Formula & Symmetry & System & Functional & Average volume per atom [A^3/atom] & measured \\
\hline
AuCu3-type LuPt$_3$ & - & - & optB86b-vdW & 17 & volume = 16.33 Å³/atom (diffraction) \\
ordered Cd$_{0.5}$Zn$_{0.5}$Te & R3m, no. 160 & - & Stillinger-Weber (force field) & 31 & - \\
caesium hexafluoronickelate(IV) (Cs$_2$NiF$_6$) & Fm-3m, no. 225 & - & MACE-MPA-0 (machine-learned potential) & 22 & - \\
SrMg$_2$N$_2$ & P-3m1, no. 164 & - & r2SCAN & 14 & - \\
Li$_5$Mg$_3$ & Cmmm, no. 65 & - & PET-OMAD-S (machine-learned potential) & 20 & - \\
AgNO3 & R-3c & - & r2SCAN & 13 & AgNO3 (Pbca): volume = 12.97 Å³/atom (diffraction) \\
α-quartz beryllium difluoride & P3$_1$21, no. 152 & - & PBE & 12 & volume = 11.21 Å³/atom (100 K, diffraction) \\
rock-salt TaC & Fm-3m & - & PBE & 11 & volume = 11.04 Å³/atom (diffraction) \\
Hg4Se3S & P-43m & - & PBE & 30 & - \\
rock salt vanadium(IV) carbide & - & - & vdW-DF-cx & 9 & volume = 9.14 Å³/atom (diffraction) \\
LiBaAs & P-6m2, no. 187 & - & SevenNet-0 (machine-learned potential) & 28 & - \\
AgNiAl$_3$ & P3m1, no. 156 & - & PBEsol & 15 & - \\
ordered Ga$_{0.5}$Al$_{0.5}$Sb & R3m, no. 160 & - & LDA & 28 & - \\
ordered In$_{0.5}$Ga$_{0.5}$N & R3m, no. 160 & - & PBEsol & 13 & - \\
delafossite silver indium oxide & R-3m, no. 166 & - & LAK & 15 & volume = 14.63 Å³/atom (diffraction) \\
ordered Sc$_{0.25}$Al$_{0.75}$N & Pm-3m, no. 221 & - & LDA & 9 & - \\
cuprous iodide (CuI) & Cmcm, no. 63 & - & revPBE & 28 & CuI (F-43m): volume = 29.08 Å³/atom (diffraction) \\
cubic boron monoarsenide & F-43m, no. 216 & +1% equibiaxial strain in (001) & GFN1-xTB (tight binding) & 13 & unstrained BAs (F-43m): volume = 13.63 Å³/atom (diffraction) \\
anhydrous beryllium sulfate (BeSO$_4$) & I-4, no. 82 & +2.4% equibiaxial strain in (001) & PBEsol & 12 & unstrained BeSO4 (I-4): volume = 11.59 Å³/atom (diffraction) \\
TiSi$_3$C$_4$ & P-4m2, no. 115 & +2% equibiaxial strain in (001) & PBE & 11 & - \\
TaTiMo$_2$ & Cmm2, no. 35 & - & PBEsol & 16 & - \\
TiW$_3$ & Cmmm, no. 65 & - & PBE & 16 & - \\
dilithium cyanamide (Li$_2$CN$_2$) & I4/mmm, no. 139 & - & WC & 12 & volume = 11.78 Å³/atom (diffraction) \\
ordered ZnS$_{0.5}$Te$_{0.5}$ & P-4m2, no. 115 & +3.6% equibiaxial strain in (001) & PET-OMat-S (machine-learned potential) & 25 & - \\
LaLuV2O8 & I-4m2 & - & PBEsol & 14 & - \\
ordered Mg$_{0.25}$Zn$_{0.75}$S & P-43m, no. 215 & - & optB88-vdW & 21 & - \\
ScAuGe & P6$_3$mc, no. 186 & - & PBEsol & 18 & volume = 18.34 Å³/atom (diffraction) \\
SrTl & Pm-3m & - & PET-OMAD-S (machine-learned potential) & 33 & volume = 32.92 Å³/atom (diffraction) \\
ScInN2 & P-4m2 & - & PBE & 15 & - \\
NbMoSi$_4$ & Cmmm, no. 65 & - & PBEsol & 14 & - \\
Rb & Im-3m & - & PBEsol & 86 & volume = 88.56 Å³/atom (90 K, diffraction) \\
Ta2VN3 & P-6m2 & - & PET-OMAD-S (machine-learned potential) & 10 & - \\